[GGA-PBE] Zr3Si3N8 (C2): cell volume per atom = 12.1 Å³/atom
[GFN1-xTB (tight binding)] Pd: cell volume per atom = 15.8 Å³/atom [lab value: volume = 14.71 Å³/atom (diffraction)]
[PET-OMat-S (machine-learned potential)] FePt2Mn (Pmmm, No. 47), under uniaxial strain of -3% in the [010] direction: cell volume per atom = 13.0 Å³/atom
[GGA-PBEsol] La4B2N5 (C2/m, No. 12), under uniaxial strain of +1.6% in the [100] direction: cell volume per atom = 14.7 Å³/atom
[r²SCAN] GeSi2O6 (C222), +0.8% biaxial strain in the (001) plane: cell volume per atom = 14.6 Å³/atom
[PET-OMat-S (machine-learned potential)] monoclinic Nb6C5 (C2/m): cell volume per atom = 12.4 Å³/atom [lab value: volume = 12.00 Å³/atom (diffraction)]
[PET-OMat-S (machine-learned potential)] Ba2F2ClI (P4mm, No. 99), under uniaxial strain of +1% in the [110] direction: cell volume per atom = 28.8 Å³/atom
[PET-OMat-S (machine-learned potential)] InGaAlP3 (Imm2, No. 44): cell volume per atom = 22.6 Å³/atom